Simulation summary

Compound & Space group & Case & measured & Method & Remark & ω$_{max}$(Γ) [1/cm] \\
\hline
Cr3GaO & Pm-3m & at 5 GPa & - & DFT-PBEsol & without LO-TO splitting & 538 \\
Gd$_2$MnFeSi$_2$ & P$\bar{4}$m2, no. 115 & - & - & SevenNet-l3i5 (machine-learned potential) & without LO-TO splitting & 364 \\
BiInNi2O6 & R3 & - & - & PET-OMat-S (machine-learned potential) & without LO-TO splitting & 576 \\
ScNbO$_4$ & Cmmm, no. 65 & uniaxially strained by +1.5% along [100], zero transverse strain & - & DFT-PBE & without LO-TO splitting & 751 \\
HgSnS$_2$ & P4/mmm, no. 123 & - & - & DFT-PBEsol & without LO-TO splitting & 207 \\
Hg$_2$STe & R3m, no. 160 & - & - & Stillinger-Weber (force field) & without LO-TO splitting & 329 \\
LiF2H & R-3m & +2% biaxial strain in the (0001) plane & - & DFT-PBE & doubtful; without LO-TO splitting & 1610 \\
SiIn & Fm$\bar{3}$m, no. 225 & - & - & DFT-PBEsol & without LO-TO splitting & 215 \\
CaN$_2$ & I4/mmm, no. 139 & - & - & rev-vdW-DF2 & without LO-TO splitting & 1499 \\
Zr2N2S & P-3m1 & - & - & DFT-r2SCAN & without LO-TO splitting & 590 \\
ZnSnCl$_6$ & - & nanosheet, same cell size and shape as ZnGeCl$_6$ & - & DFT-PBEsol & without LO-TO splitting & 335 \\
tausonite (SrTiO$_3$) & - & at 2 GPa & SrTiO3 (cubic perovskite, Pm-3m) at ambient pressure: highest zone-centre phonon 546 cm⁻¹ (earlier experimental reports) & DFT-PBEsol & without LO-TO splitting & 545 \\